Compound	Symmetry	Case	lab value	Theory	Remark	Result
AlGaPSb	R3m, No. 160	in the unit cell of GaAlAsSb	-	r2SCAN+D3(BJ)	-	theoretical VBM–CBM gap 0.0 eV
O9Pb3Ti2Zr	Pm, No. 6	+3.6% (001) biaxial strain, out-of-plane dimension fixed	-	MACE-MPA-0+D3(BJ) (machine-learned potential)	-	ΔE vs. the undeformed cell 25.17 meV per atom; mean biaxial stress (tension positive) 7.581 GPa
WRe	Cmmm	+2% biaxial strain in the (100) plane	-	GGA-PBEsol	-	unit-cell parameter a 3.045 Å; lattice parameter b 4.524 Å; c-axis lattice parameter 4.483 Å; mass per unit volume 19.90 g cm⁻³; average nearest-neighbor distance 2.710 Å; minimum first-shell coordination distance d_min of W 2.710 Å
Pb3ZrSn2O9	P-3m1	on the lattice of Pb3ZrTi2O9	-	GGA-PBE	-	theoretical VBM–CBM gap 2.7 eV
Ge	-	-	-	GFN1-xTB (tight binding)	-	theoretical VBM–CBM gap 0.0 eV
CoOPdS	R3m, No. 160	-	-	SevenNet-l3i5 (machine-learned potential)	without LO-TO splitting	ω_max(Γ) 607 cm-1
BaO6SrZr2	Amm2, No. 38	-	-	GGA-PBE	doubtful	directionally averaged hole effective mass (harmonic mean) 1.305 m₀
Ba2Ag2CS	P-6m2	-	-	WC	doubtful: it includes the strain energy of another functional's geometry	formation energy -0.1 eV/atom
Mo2S7SeW2	Pm, No. 6	-	-	LAK	-	theoretical lowest direct bandgap 1.565 eV
GeS8Sn3	-	atomically thin sheet, uniaxial ε = +3% along the shortest lattice translation	-	r²SCAN	-	directionally averaged hole effective mass (harmonic mean) 0.607 m₀; ΔE vs. the undeformed cell 7.331 meV per atom; uniaxial stress (tension positive) 2.021 N/m
PHF2	P212121	-	-	r2SCAN+D3(BJ)	-	d_max from F to its first coordination shell 1.612 Å
face-centered cubic Lu	-	-	Lu (P63/mmc): volume 29.69 Å³/atom (diffraction)	GGA-PBE	-	atomic volume 29 Å3/atom
cubic perovskite NaNbO3	-	-	NaNbO3 (Pbcm): smallest direct gap 4.45 eV (295 K, spectroscopic ellipsometry)	HSEsol	-	theoretical lowest direct bandgap 3.667 eV
Sn4SSeTe2	Pm	+0.8% biaxial strain in the (001) plane	-	PW91	-	theoretical VBM–CBM gap 0.5 eV
GePRu4	P4mm, No. 99	-	-	PET-OMat-S (machine-learned potential)	-	minimum optical phonon frequency ω_min at the Γ point (imaginary modes negative) 107.6 cm-1
MoRu	P-6m2, No. 187	-	-	MACE-MPA-0 (machine-learned potential)	-	minimum optical phonon frequency ω_min at the Γ point (imaginary modes negative) 88.33 cm-1